Simulation summary

PBE+D3(BJ) run on SeS2 (space group C2), at 2 GPa (remark: doubtful) finished: electron effective mass m* = 0.25 mₑ
PBE run on monoclinic PtNi3Si4 (space group Pm), at 7.5 GPa finished: density of electronic states g(E) within roughly 0.2 eV on either side of the Fermi level = 0.280 states/eV per atom
PBE+D3(BJ) run on CdI2-type PtSe2, +2.25% shear strain between [1-100] and [0001] (remark: without LO-TO splitting) finished: highest Γ-point phonon frequency = 217 cm^-1
PBE run on orthorhombic CsO (space group Immm) finished: mean atomic volume = 27.4 Å³/atom [experiment: volume 26.11 Å³/atom (diffraction)]
LAK run on hexagonal CaMg4Sc (space group P-6m2), on the lattice of CaMg4Yb finished: density of electronic states g(E) within roughly 0.4 eV on either side of the Fermi level = 0.794 states/eV per atom
PBE+U run on tetragonal Cs2RbMn2F7 (space group I4/mmm) finished: unit cell dimension a = 4.361 Å, length of lattice vector c = 23.54 Å
PBEsol+U run on rhombohedral MgHgSe2 (space group R3m), at 4.5 GPa finished: mean atomic volume = 25.5 Å³/atom
PBE run on tetragonal LaC2, +1.6% uniaxial strain along [001] finished: calculated bandgap = 0.00 eV [experiment: unstrained LaC2 (I4/mmm): band gap 0 eV (a metal, no gap)]
PBEsol run on orthorhombic SrSnO3 (space group Imma), -1.5% biaxial strain in the (001) plane (remark: without LO-TO splitting) finished: highest Γ-point phonon frequency = 749 cm^-1
r²SCAN run on tetragonal InGaN2 (space group P-4m2), -1% biaxial strain in the (001) plane finished: mean atomic volume = 13.3 Å³/atom
LDA run on TiSnS4 (space group I-4) (remark: without LO-TO splitting) finished: highest Γ-point phonon frequency = 431 cm^-1
PBEsol run on Ta3W2Pt5 (space group P4/mmm), -1.5% biaxial strain in the (001) plane finished: unit cell dimension a = 2.717 Å, length of lattice vector c = 20.68 Å, density = 20.51 g/cc, mean NN distance = 2.717 Å, shortest Pt–neighbor distance in the first coordination shell = 2.717 Å, first-shell Pt bond distance (max.) = 2.850 Å
PBEsol run on AlGaMgO4 (space group R3m) (remark: without LO-TO splitting) finished: highest Γ-point phonon frequency = 706 cm^-1
rSCAN run on cubic BaBi3 (space group Pm-3m) (remark: doubtful: it includes the strain energy of another functional's geometry) finished: formation energy from the elements = -0.48 eV per atom
GW (G0W0 from PBE) run on tetragonal GaAlAs2 (space group P-4m2), -1.5% biaxial strain in the (001) plane finished: calculated bandgap = 1.70 eV
LDA run on HfTi3V2N6 (space group Pmm2) finished: formation energy from the elements = -2.12 eV per atom
PBE0 run on Cu2InGaO4 (space group P-3m1) finished: calculated bandgap = 2.37 eV
SevenNet-l3i5 (machine-learned potential) run on monoclinic GeCdZn4O6 (space group Cm) finished: wavenumber of the lowest-lying optical phonon at the Brillouin zone centre (negative if imaginary) = 53.27 cm^-1
PBE+D3(BJ) run on trigonal MoVS2Se2 (space group P3m1) finished: maximum local spin moment = 0.730 μ_B
rigid-ion Morse (force field) run on orthorhombic perovskite BaTiO3, -1.5% biaxial strain in the (010) plane (remark: doubtful) finished: strain energy = 6.487 meV/atom, mean in-plane stress (negative in compression) = -5.518 GPa
GW (G0W0 from PBE) run on trigonal HfSiC2 (space group P3m1) finished: calculated direct band gap = 1.783 eV
PET-MAD-S 1.6 (machine-learned potential) run on WC-type TaC finished: incompressibility = 221 GPa [experiment: TaC (Fm-3m): bulk modulus 330 GPa]
PBE run on CaPd2Ge2 (space group I4/mmm), -1.5% biaxial strain in the (001) plane finished: mean atomic volume = 19.1 Å³/atom
HSE06@PBE run on rhombohedral InAlO3 (space group R3m), -2% biaxial strain in the (11-20) plane finished: calculated bandgap = 3.94 eV